Calculated properties

| Compound | Symmetry | Case | Theory | Result | expt. |
|---|---|---|---|---|---|
| Heusler TiCo$_2$Sn | Fm$\bar{3}$m, #225 | - | MACE-MPA-0 (machine-learned potential) | average volume per atom 13.9 Å³ per atom | volume = 13.96 Å³/atom (diffraction) |
| ordered Si$_{0.125}$Ge$_{0.875}$ | P$\bar{4}$3m, #215 | - | DFT (PBE) | ΔE$_f$ 0.01 eV per atom | - |
| PtNiGeSi | Pmn21 | +2.25% shear strain between [100] and [010] | DFT (PBEsol) | average nearest-neighbor distance ⟨d$_{NN}$⟩ 2.361 Å; shortest Si–X distance (X in the first shell) 2.330 Å; longest Si–neighbour distance in the first coordination sphere 2.861 Å | - |
| γ-LiAlO$_2$ | - | -1.6% biaxial strain in the (001) plane | r2SCAN meta-GGA | CBM effective mass 0.49 m0 | - |